First-principles data

NbSi6C7 in R3m, no. 160, +1% equibiaxial strain in (0001) by PBE -> volume 11.2 Å³ per atom
fcc Cu by LDA -> volume 10.9 Å³ per atom; vs expt.: volume 11.81 Å³/atom (diffraction)
YGaAl2N4 in P3m1, no. 156 by LDA -> volume 12.2 Å³ per atom
MgTe in F-43m by r2SCAN+D4 -> volume 33.3 Å³ per atom; vs expt.: MgTe (P63mc): volume 32.42 Å³/atom (diffraction)
AgHgN in P-6m2, no. 187 by LDA -> volume 17.8 Å³ per atom
MoNbCN in P4/mmm, no. 123 by SevenNet-l3i5 (machine-learned potential) -> volume 10.8 Å³ per atom
K2SeBr6 in Fm-3m by PBEsol -> volume 30.8 Å³ per atom; vs expt.: volume 30.91 Å³/atom (diffraction)
Ti3C2 in R3m, +3% biaxial strain in the (0001) plane by GFN1-xTB (tight binding) -> volume 12.0 Å³ per atom